Task: estimate the DFT (PBE) result for ferroelectric NaNO2 (+0.8% uniaxial deformation along [010]) (remark: without LO-TO splitting).
Answer: highest-frequency Γ mode without LO–TO splitting 1289 cm-1
As measured, unstrained NaNO2 (Imm2) has a highest zone-centre phonon of 1327 cm⁻¹ (powder, Raman).

Task: estimate the DFT (PBE) result for SrNaIn2 (space group Fm-3m) (remark: without LO-TO splitting).
Answer: highest-frequency Γ mode without LO–TO splitting 140 cm-1

Q: What does WC give for HgNa4Sb2 (space group R-3m) (remark: without LO-TO splitting)?
A: The highest-frequency Γ mode without LO–TO splitting is 206 cm-1.

Task: estimate the DFT (PBEsol) result for Mo3Hf3C2N4 (space group P-3m1) (remark: without LO-TO splitting).
Answer: highest-frequency Γ mode without LO–TO splitting 639 cm-1

Q: What does PBEsol+D3(BJ)-ATM give for GeSiC2 (space group P-6m2) (-0.5% uniaxial strain along [0001]) (remark: without LO-TO splitting)?
A: The highest-frequency Γ mode without LO–TO splitting is 938 cm-1.

Q: What does EAM (force field) give for NiPtW2 (space group Pmmm) (ε_biax = +1% in the (001) plane) (remark: without LO-TO splitting)?
A: The highest-frequency Γ mode without LO–TO splitting is 204 cm-1.

Q: What does PET-OMat-S (machine-learned potential) give for antifluorite Na2S (space group Fm-3m) (+1.6% biaxial strain parallel to (001), zero out-of-plane strain) (remark: without LO-TO splitting)?
A: The highest-frequency Γ mode without LO–TO splitting is 177 cm-1.

Task: estimate the PET-OMat-S (machine-learned potential) result for InSc4YN6 (space group Cm) (remark: without LO-TO splitting).
Answer: highest-frequency Γ mode without LO–TO splitting 620 cm-1

Q: What does MACE-MPA-0 (machine-learned potential) give for Pt4GeSi (space group P-6) (remark: without LO-TO splitting)?
A: The highest-frequency Γ mode without LO–TO splitting is 334 cm-1.

Q: What does DFT (r2SCAN) give for Nb2C (space group P-3m1) (+0.5% biaxial strain in the (0001) plane) (remark: without LO-TO splitting)?
A: The highest-frequency Γ mode without LO–TO splitting is 607 cm-1.

Task: estimate the MACE-MPA-0 (machine-learned potential) result for CuMg5O6 (space group C2/m) (remark: without LO-TO splitting).
Answer: highest-frequency Γ mode without LO–TO splitting 528 cm-1

Task: estimate the PET-OMat-S (machine-learned potential) result for PbMg2 (space group Fm-3m) (+2% uniaxial deformation along [110]) (remark: without LO-TO splitting).
Answer: highest-frequency Γ mode without LO–TO splitting 194 cm-1

Task: estimate the PET-MAD-S 1.6 (machine-learned potential) result for AlPb5Li6 (space group P3m1) (remark: without LO-TO splitting).
Answer: highest-frequency Γ mode without LO–TO splitting 303 cm-1

Task: estimate the DFT (r2SCAN) result for an ultrathin sheet of BiSbSe2Te (remark: without LO-TO splitting).
Answer: highest-frequency Γ mode without LO–TO splitting 188 cm-1

Q: What does DFT-LDA give for LaKO2 (space group R-3m) (ε_biax = +3.6% in the (10-10) plane) (remark: without LO-TO splitting)?
A: The highest-frequency Γ mode without LO–TO splitting is 410 cm-1.

Q: What does PBE+D3(BJ) give for BaZrO2I2 (space group P4mm) (remark: without LO-TO splitting)?
A: The highest-frequency Γ mode without LO–TO splitting is 473 cm-1.

Task: estimate the PET-OMat-S (machine-learned potential) result for AgAl7 (space group R-3m) (remark: without LO-TO splitting).
Answer: highest-frequency Γ mode without LO–TO splitting 313 cm-1

Task: estimate the DFT (PBEsol) result for cubic La2O3 (space group Ia-3) (ε_biax = +1.6% in the (111) plane) (remark: without LO-TO splitting).
Answer: highest-frequency Γ mode without LO–TO splitting 504 cm-1
As measured, unstrained La2O3 (P-3m1) has a highest zone-centre phonon of 408 cm⁻¹ (single crystal, Raman spectroscopy).

Q: What does rigid-ion Morse (force field) give for SnZr3Ba4O12 (space group P4/mmm) (remark: without LO-TO splitting)?
A: The highest-frequency Γ mode without LO–TO splitting is 829 cm-1.

Q: What does DFT (PBEsol) give for ZnMg2O3 (space group I4/mmm) (-0.8% uniaxial deformation along [100]) (remark: without LO-TO splitting)?
A: The highest-frequency Γ mode without LO–TO splitting is 556 cm-1.

Task: estimate the SevenNet-0 (machine-learned potential) result for Nb2TiO6 (space group P-3m1) (remark: without LO-TO splitting).
Answer: highest-frequency Γ mode without LO–TO splitting 427 cm-1

Task: estimate the revPBE result for α-MnS (at 12 GPa) (remark: not the ground state; without LO-TO splitting).
Answer: highest-frequency Γ mode without LO–TO splitting 287 cm-1
When MnS (rock salt, Fm-3m) at ambient pressure is measured, the highest zone-centre phonon is 185 cm⁻¹ (infrared reflectance).

Q: What does PET-OMat-S (machine-learned potential) give for InAg2Au (space group P3m1) (remark: without LO-TO splitting)?
A: The highest-frequency Γ mode without LO–TO splitting is 154 cm-1.

Task: estimate the DFT (PBE) result for YScN2 (space group P4/mmm) (+1.6% uniaxial strain along [110]) (remark: without LO-TO splitting).
Answer: highest-frequency Γ mode without LO–TO splitting 516 cm-1

Task: estimate the DFT (r2SCAN) result for Al3Ti (space group Cmmm) (remark: without LO-TO splitting).
Answer: highest-frequency Γ mode without LO–TO splitting 371 cm-1

Q: What does DFT (PBEsol) give for SnAlAu2 (space group P-6m2) (-1.5% uniaxial deformation along [0001]) (remark: without LO-TO splitting)?
A: The highest-frequency Γ mode without LO–TO splitting is 203 cm-1.

Task: estimate the SevenNet-l3i5 (machine-learned potential) result for SnGeSiO6 (space group P2) (remark: without LO-TO splitting).
Answer: highest-frequency Γ mode without LO–TO splitting 1060 cm-1

Task: estimate the MACE-MPA-0 (machine-learned potential) result for HfFe2SrO6 (space group P4/mmm) (remark: without LO-TO splitting).
Answer: highest-frequency Γ mode without LO–TO splitting 683 cm-1

Q: What does DFT-LDA give for NaPF6 (space group R-3) (remark: without LO-TO splitting)?
A: The highest-frequency Γ mode without LO–TO splitting is 832 cm-1.

Task: estimate the DFT (PBEsol) result for GeSi7C8 (space group P3m1) (remark: without LO-TO splitting).
Answer: highest-frequency Γ mode without LO–TO splitting 931 cm-1

Q: What does DFT (PBEsol) give for an ultrathin sheet of MoSSe (under an in-plane biaxial strain of +2%) (remark: without LO-TO splitting)?
A: The highest-frequency Γ mode without LO–TO splitting is 419 cm-1.

Q: What does PET-OMAD-S (machine-learned potential) give for an ultrathin sheet of Sn2SSe (cell parameters taken from Pb2SSe) (remark: without LO-TO splitting)?
A: The highest-frequency Γ mode without LO–TO splitting is 273 cm-1.